With PBE0@PBE, we obtain for Pb₂SbBr (P3m1) a calculated energy gap of 1.15 eV.
Calculations on TaP (P6̄2m) with vdW-DF-cx yield a ΔHf of -0.35 eV per atom.
With PBEsol, we obtain for cubic ZrO₂ a lattice parameter along the a axis of 5.064 Å, a calculated density of 6.302 g/cm³, a mean nearest-neighbor separation of 2.193 Å and a shortest distance between zirconium and a neighbouring atom of 2.193 Å. When ZrO2 (Fm-3m) is measured, a = 5.09 Å (cubic, high-temperature phase) and the density is 5.9 g/cm³ (cubic, stabilised with CaO).
With PBE, we obtain for CsW₂N₆ (Fd3̄m) an average volume per atom of 17.2 A^3/atom.
Calculations on SnVN₂F₂ (Pm) with PET-OMat-S (machine-learned potential) yield a compression modulus of 163 GPa.
With PET-OMAD-S (machine-learned potential), we obtain for SnHfSiO₆ (P2) an average volume per atom of 19.9 A^3/atom.
With LDA, we obtain for a two-dimensional crystal of BiSbSe₃ an ionization energy of 5.89 eV.
With LDA, we obtain for ordered Al₀.₅In₀.₅Sb (F4̄3m) a ΔHf of -0.11 eV per atom.
Calculations on RuCoSi₄ (P4/mmm) (4 GPa) with PBEsol yield a density of states within about 0.2 eV of the Fermi energy of 0.412 states/eV per atom.
Calculations on MnCoPd₂ (Pmmm) (with the lattice vectors of MnCoNi₂) with PBEsol yield a mean nearest-neighbor separation of 2.454 Å and a mean bond length between the Pd site and its 12 nearest neighbours of 2.470 Å.
With LDA, we obtain for a sheet of In5GaS6 (remark: doubtful) an ionization energy of 6.60 eV.
With LDA, we obtain for RbLaO₂ (R3̄m) a softest optical mode frequency at q = 0 (negative if unstable) of 65.76 cm^-1, a one-third of the trace of the high-frequency dielectric tensor of 3.875, a zero-frequency electronic refractive index (directional average) of 1.968 and an optical anisotropy Δn (ne − no) of -0.163.
With r2SCAN, we obtain for In₃P₂As (P3m1) (ε_biax = -1% in the (0001) plane) a lattice parameter along the a axis of 4.180 Å, a unit-cell parameter c of 10.41 Å, a calculated density of 5.075 g/cm³, a mean nearest-neighbor separation of 2.563 Å, a shortest In–neighbor distance in the first coordination shell of 2.553 Å and a first-shell In bond distance (max.) of 2.635 Å.
Calculations on Ni₂PBr (P6̄m2) with MACE-MPA-0 (machine-learned potential) (remark: doubtful: it includes the strain energy of another functional's geometry) yield a ΔHf of 0.04 eV per atom.
With GW (G0W0 from PBE), we obtain for AgAlS₂ (P3m1) (uniaxial strain ε = +1% along [11̄00]) a calculated energy gap of 2.80 eV. Experiment gives unstrained AgAlS2 (I-42d) a band gap of 3.13 eV (single crystal, room-temperature gap).
Calculations on cubic TaC with r2SCAN yield a density of states within about 0.2 eV of the Fermi energy of 0.309 states/eV per atom and a ⟨vF⟩ of 9.876 10⁵ m/s.
With MACE-MPA-0 (machine-learned potential), we obtain for Mn₃AsC (Pm3̄m) (remark: not the ground state) a polycrystalline P-wave velocity of 4.721 km s⁻¹, an isotropic aggregate VS of 2.917 km s⁻¹ and an elastic Debye temperature θD of 417.4 K.
With GFN1-xTB (tight binding), we obtain for MoTiS4 (P-3m1) (+3% biaxial strain in the (0001) plane, other dimensions held) (remark: doubtful: it relaxed to a cell whose proportions differ from the given one's by over 8%) a calculated energy gap of 0.00 eV.
Calculations on ordered InTe₀.₅S₀.₅ (R3̄m) (1 GPa) with PBEsol yield a lattice parameter along the a axis of 4.148 Å, a unit-cell parameter c of 19.91 Å, a calculated density of 6.539 g/cm³, a mean nearest-neighbor separation of 2.865 Å, a shortest Te–neighbor distance in the first coordination shell of 3.020 Å and a first-shell Te bond distance (max.) of 3.020 Å.
Calculations on cubic CdIn₂S₄ with PBEsol (remark: doubtful) yield a static k value of 13.5. Experiment gives it a static permittivity of 17.
With PBE0@PBE, we obtain for AgAuS (Cmcm) (+1.5% biaxial strain in the (001) plane, other dimensions held) a calculated direct band gap of 1.995 eV.
With revPBE, we obtain for NbSF2 (P4/mmm) an average volume per atom of 20.1 A^3/atom.
With PBE, we obtain for NiCu (Pm-3m) a net magnetic moment μ of 0.10 μB/atom.
With GLLB-SC, we obtain for W₃MoS₄Se₄ (P3m1) (ε_biax = -2% in the (0001) plane) (remark: doubtful) a harmonic mean of the directional hole effective masses of 0.924 m₀.